DFT results

The point defect O_i^× in ScCu2InO4 (No. 10) (32-atom cell, from the pure elements) was studied in DFT-PBE, where its defect formation energy equals -0.25 eV.
The point defect Cd_Sn (3-fold site) in Sn4As3 (No. 166) (1 in 16) was studied in DFT-r2SCAN (remark: doubtful: it includes the strain energy of another functional's geometry), where its substitution energy equals 0.08 eV.
The point defect V_Ge^× (site 2 of 2) in ordered Ge0.75Si0.25O2 (No. 5) (24-atom cell, from the pure elements) was studied in DFT-PBEsol, where its defect formation energy equals 11.50 eV.
Within PET-OMat-S (machine-learned potential), the (010) surface of HfTaCrN3 (Imm2) (8.7 Å film) is found to have a surface energy of 1.28 J/m2.
Within PBE+U, a (100)-oriented surface of MgTiO3 (No. 12) (12.7 Å film) is found to have an ionization energy of 7.32 eV.
Within DFT-PBEsol, a (100)-oriented surface of W2MoSi6 (No. 12) (11.7 Å film) is found to have a density of states within about 0.2 eV of the Fermi level of 0.459 states/eV per atom.
Within DFT-PBE, a (001)-oriented surface of anatase-type ZrO2 (5.3 Å film) is found to have an ionization energy of 5.89 eV.
Within DFT-PBEsol, the point defect N_i^× in In2AlGaN4 (No. 6) (32-atom cell) is found to have a net spin moment of the cell of 1.074 μB and a largest spin moment on one atom of 0.464 μB.
Within DFT-PBE, Ta3VO8 (No. 21) (remark: doubtful) is found to have a volume of 11.7 Å³/atom.
The point defect C_i^× in ZrNb3C4 (No. 166) (32-atom cell, from the pure elements) was studied in revTPSS (remark: doubtful: it includes the strain energy of another functional's geometry), where its defect formation energy equals 4.13 eV.
Sb substituting for Ge (next to 2 Si and 2 Sn) in SnSi2Ge3 (Cm) (under +2.4% of biaxial strain in the (001) plane, 1 in 15) was studied in PET-OMat-S (machine-learned potential), where its substitution energy equals 0.42 eV.
Within DFT-r2SCAN, the point defect Sc_Ni^× in cubic Laves phase ScNi2 (24-atom cell, Ni-rich) is found to have a defect formation energy of 2.94 eV.
Within DFT-PBEsol, the point defect S_i^× in RbCu4S3 (No. 123) (32-atom cell, from the pure elements) is found to have a defect formation energy of 1.44 eV.
Within DFT-PBEsol, a neutral Hf vacancy in HfPdSi (Pnma) (24-atom cell, from the pure elements) (remark: doubtful: it includes the strain energy of another functional's geometry) is found to have a defect formation energy of 4.46 eV.
chalcopyrite ZnSiAs2 was studied in DFT-PBEsol, where its energy of formation equals -0.17 eV/atom. In the lab, it shows a formation enthalpy of -0.241 eV/atom.
Within DFT-PBEsol, ScAlO3 (Imma) is found to have an energy of formation of -3.26 eV/atom.
Within WC, Ge2BiSbS5 (Cm) is found to have a calculated band gap of 0.49 eV.
Within DFT-PBEsol, a (110)-oriented surface of V2N (No. 141) (4.2 Å film) is found to have a density of states within about 0.2 eV of the Fermi level of 1.172 states/eV per atom.
Ni3Al2Sb2 (No. 8) was studied in PET-OMat-S (machine-learned potential), where its bulk modulus equals 114 GPa.
Within DFT-PBEsol, a (110)-oriented surface of CoAg (No. 129) (7.7 Å film) is found to have a surface energy of 1.57 J/m2.
A (010) film of TaNb3Ru4 (about 12 Å thick (on the ordered crystal's own axes), with W for the outermost Nb) was studied in DFT-PBEsol, where its work function equals 4.85 eV.
A sheet of 2H-WSSe (P63mc) (1 layer) was studied in DFT-HSE06, where its calculated band gap equals 2.31 eV. Measurements on WSSe (P3m1) find an optical gap of 1.89 eV (film, 1 layer, 4 K, reflectance contrast and photoluminescence).
Within DFT (LDA), a (100)-oriented surface of γ′-Cu3Al (8.3 Å film) is found to have a density of states within about 0.2 eV of the Fermi level of 0.380 states/eV per atom.
ordered Sc0.8In0.2N (No. 87) was studied in DFT-PBE, where its calculated band gap equals 0.98 eV.